Simulation summary

VAgAu (Cm), 1 + 1 superlattice / DFT-HSE06 (remark: doubtful: it includes the strain energy of another functional's geometry) / ΔHf: 0.16 eV/atom
TiPdAu (Cmmm), 1 + 1 superlattice / DFT-r2SCAN / electronic density of states near the Fermi level (within about 0.4 eV): 0.458 states/eV per atom
TaSi2 (Fddd) / DFT-PBEsol / atomic volume: 14.4 Å3/atom; vs experiment: TaSi2 (P6422): volume = 14.47 Å³/atom (diffraction)
Hf3Zr3FeSe2 (P-62m), (1+1) SL / MACE-MPA-0 (machine-learned potential) / ΔHf: -0.67 eV/atom
CoNiCuAl3 (Pmma), (2+2) SL / SevenNet-0 (machine-learned potential) / atomic volume: 12.4 Å3/atom
ZrTiPt2Ni2Cd2 (P-4m2), (2+2) SL / MACE-MPA-0 (machine-learned potential) / atomic volume: 16.2 Å3/atom
SrY2Se2S2 (P2/m), (1+1) SL / MS2 / average electron effective mass: 0.45 m_0
Ta4V2FeRu (P4/mmm), (2+2) SL / DFT-r2SCAN (remark: doubtful) / ΔHf: -0.20 eV/atom
Hf2Zr2C3S (Cmmm), 1 + 1 superlattice / revTPSS / electronic density of states near the Fermi level (within about 0.4 eV): 0.267 states/eV per atom
Fe2CoPt (P-6m2) / PET-OMat-S (machine-learned potential) / atomic volume: 12.8 Å3/atom
Pt4NiCu3 (P4/mmm) / DFT (LDA) / atomic volume: 12.8 Å3/atom
3C-GeC / DD-RSH-CAM / calculated band gap: 2.48 eV
SrLiCuO2 (Imma), (1+1) SL / rigid-ion Morse (force field) (remark: doubtful: it relaxed to a cell whose proportions differ from the given one's by over 8%) / atomic volume: 13.8 Å3/atom
In3GaTe2S2 (Pm) / MS0 (remark: doubtful: it includes the strain energy of another functional's geometry) / ΔHf: -0.36 eV/atom
BSe, sheet / DFT (LDA) / CBM depth below vacuum: 3.31 eV
ReTe2 (P63/mmc) / DFT-r2SCAN (remark: doubtful: it includes the strain energy of another functional's geometry) / ΔHf: 0.13 eV/atom
Ti4GaCuZn6 (P2/m), (1+1) SL / DFT-HSE06 / atomic volume: 15.0 Å3/atom
TaTiRu2 (Pccm), (2+2) SL / PET-MAD-S 1.6 (machine-learned potential) / G_Hill: 86.59 GPa / Young's modulus (Voigt–Reuss–Hill average): 221.8 GPa / Poisson's ratio (Hill): 0.281 / vL (polycrystal): 4.947 km/s / polycrystalline shear wave velocity: 2.731 km/s / θD^el: 364.1 K
CsBaSb (P63/mmc) / DFT (LDA) (remark: doubtful: it includes the strain energy of another functional's geometry) / ΔHf: -0.83 eV/atom
WSTe, sheet / HSE06@PBE / calculated band gap: 1.81 eV
GeBi2S2Te2 (Imm2) / DFT-r2SCAN / atomic volume: 30.6 Å3/atom
NbSeTe, sheet / r2SCAN+D3(BJ) / electronic density of states near the Fermi level (within about 0.2 eV): 0.996 states/eV per atom
Ba2Sr2Hg3Ga (Pmm2), (1+1) SL / r2SCAN+D3(BJ)-ATM / atomic volume: 34.3 Å3/atom
Ni2CuSn (Amm2) / vdW-DF-cx / electronic density of states near the Fermi level (within about 0.4 eV): 0.592 states/eV per atom
Hf2O (P-3m1) / DFT-PBEsol / ΔHf: -1.82 eV/atom
Rb2Pt3Se4 (Fmmm) / HSE06@PBE / calculated band gap: 1.91 eV
Ti2Ta2NbWCo2 (P-4m2), (1+1) SL / DFT-PBEsol / θD^el: 365.5 K
ordered Mg0.5Cd0.5Se (I-42d) / optB88-vdW (remark: doubtful: it includes the strain energy of another functional's geometry) / ΔHf: -0.97 eV/atom
LaAlY2Ag4 (P4/mmm), (1+1) SL / PET-OMat-S (machine-learned potential) / ΔHf: -0.21 eV/atom
CaLaTeSe (P4mm), (4+4) SL / vdW-DF-cx / electronic density of states near the Fermi level (within about 0.4 eV): 0.398 states/eV per atom
ordered YSn0.5Ge0.5 (Amm2), (3+3) SL / DFT-PBEsol / ΔHf: -0.89 eV/atom
Co2GaGe (Fm-3m) / optPBE-vdW / electronic density of states near the Fermi level (within about 0.4 eV): 0.547 states/eV per atom / spin polarization near EF: 10.57 % / maximum local spin moment: 0.638 μB